{"compound": "CdPbF₄", "space_group": "P4/mmm, tetragonal", "method": "optPBE-vdW", "calculated smallest direct gap [eV]": 3.600}
{"compound": "Al₂Ca₃P₄", "space_group": "C2/c, monoclinic", "method": "r2SCAN", "calculated smallest direct gap [eV]": 1.557}
{"compound": "Y3GaO6", "space_group": "Cmc21", "system": "+1% biaxial strain in the (001) plane", "method": "PBEsol", "calculated smallest direct gap [eV]": 3.736, "expt.": "unstrained Y3GaO6 (Cmc21): band gap 5.49 eV (powder, UV-visible absorption)"}
{"compound": "Sr2TeSeV4O16", "space_group": "C2/m", "system": "+1% uniaxial strain along [100]", "method": "PBEsol", "calculated smallest direct gap [eV]": 1.728}
{"compound": "Sn3PtS7Te", "space_group": "R3m", "system": "+2% uniaxial strain along [0001]", "method": "SCAN", "calculated smallest direct gap [eV]": 0.686}
{"compound": "wurtz-kesterite SnZnLi₂S₄", "method": "PBEsol+U", "calculated smallest direct gap [eV]": 2.296, "expt.": "band gap 2.87 eV (powder, diffuse reflectance)"}
{"compound": "CO₂", "space_group": "R-3m, rhombohedral", "method": "OFR2", "calculated smallest direct gap [eV]": 7.217}
{"compound": "NaRhS2", "space_group": "R3m", "method": "HSE06", "calculated smallest direct gap [eV]": 2.179, "hole mass (harmonic mean over directions) [m_e]": 1.537}
{"compound": "Na2CO3", "space_group": "P63/mmc", "system": "-1.5% biaxial strain in the (0001) plane, other dimensions held", "method": "GW (G0W0@PBE)", "calculated smallest direct gap [eV]": 6.006}
{"compound": "Y₂SrS₄", "space_group": "P2/m, monoclinic", "method": "r2SCAN", "calculated smallest direct gap [eV]": 1.990, "expt.": "Y2SrS4 (orthorhombic, Pnma): band gap 3.1 eV"}
{"compound": "GaAl4BP6", "space_group": "Cm", "system": "+2% uniaxial strain along [010]", "method": "GW (G0W0@PBEsol)", "calculated smallest direct gap [eV]": 1.802}
{"compound": "zinc-blende GaN", "system": "uniaxial strain ∥ [110]: -2.4%, transverse dimensions constant", "method": "PBEsol", "calculated smallest direct gap [eV]": 1.754, "expt.": "unstrained GaN (F-43m): band gap 3.28 eV"}
{"compound": "MgZnSSe", "space_group": "Pm", "system": "-0.8% biaxial strain in the (001) plane", "method": "GW (G0W0@r2SCAN)", "calculated smallest direct gap [eV]": 3.639}
{"compound": "SiSn", "space_group": "P3m1", "method": "B1WC", "calculated smallest direct gap [eV]": 1.114}
{"compound": "Au2SnS2Se", "space_group": "Cmc21", "method": "HSE06", "calculated smallest direct gap [eV]": 2.196, "hole mass (harmonic mean over directions) [m_e]": 0.945}
{"compound": "ordered W₀.₂₅Mo₀.₇₅S₀.₅Se₁.₅", "space_group": "P3m1, trigonal", "method": "HLE17", "calculated smallest direct gap [eV]": 0.720}